Simulation summary

Calculations on a sheet of alpha-TiCl3 (R-3) (1 layer) with optB88-vdW yield a net magnetization of 0.2 μ_B/atom.
With DFT (PBE), we obtain for Ga2PAs (Cm) a computed maximum bandgap in the neighbourhood of the Fermi energy of 0.810 eV and a computed HOMO-LUMO gap of 0.810 eV. Experiment gives Ga2PAs (alloy, F-43m) a band gap of 2.0 eV (300 K).
Calculations on orthorhombic Cd4ZnS3Se2 (Imm2) with Stillinger-Weber (force field) yield a Hill-averaged shear modulus GH of 34.49 GPa, a Young's modulus E in the Hill approximation of 87.23 GPa, a Poisson's ratio (Hill) of 0.265, a longitudinal wave speed cL in a polycrystal of 4.575 km/s, a S-wave velocity of the polycrystalline material of 2.589 km/s and a Debye temperature from elastic wave velocities of 293.9 K.
With hybrid DFT (HSE06), we obtain for the (110) surface of zinc-blende CdTe (F-43m) (11.4 Å film) a computed direct band gap of 2.194 eV. Experiment gives bulk CdTe (zincblende, F-43m) a band gap of 1.56 eV (300 K).